Simulation summary

RhK₃H₄F₁₀ [P1̄]; HSE06; calculated band-gap energy 4.51 eV
AgAlTe2 [P-4m2]; DD-r2SCANH with spin-orbit coupling; calculated band-gap energy 1.51 eV [measured: AgAlTe2 (I-42d): band gap = 2.3 eV]
PdBrF [P2/c]; HSE06; calculated band-gap energy 1.78 eV
CuZn [P213]; PBEsol; calculated band-gap energy 0.00 eV [measured: CuZn (Pm-3m): band gap = 0 eV (metallic, no gap)]
SnPbAg₂Te₃ [Pnma]; r2SCAN+rVV10; calculated band-gap energy 0.59 eV
ThTe₂Br₂ [C2/m]; HSE06; calculated band-gap energy 0.92 eV
YCl3 [P63/m]; r2SCAN; calculated band-gap energy 4.46 eV
KScSe2 [R-3m]; an optimally tuned hybrid with spin-orbit coupling; calculated band-gap energy 2.75 eV
CdKPS₄ [I4̄]; HSE06; calculated band-gap energy 3.18 eV
ZrCu₂Cl₆ [P3̄]; DD-RSH-CAM with spin-orbit coupling; calculated band-gap energy 4.47 eV
thallous phosphate [P6₃]; HSE06; calculated band-gap energy 3.57 eV
silver niobium oxide [Pmc2₁]; r2SCAN; calculated band-gap energy 2.12 eV [measured: AgNbO3 (phase not stated): band gap = 2.86 eV]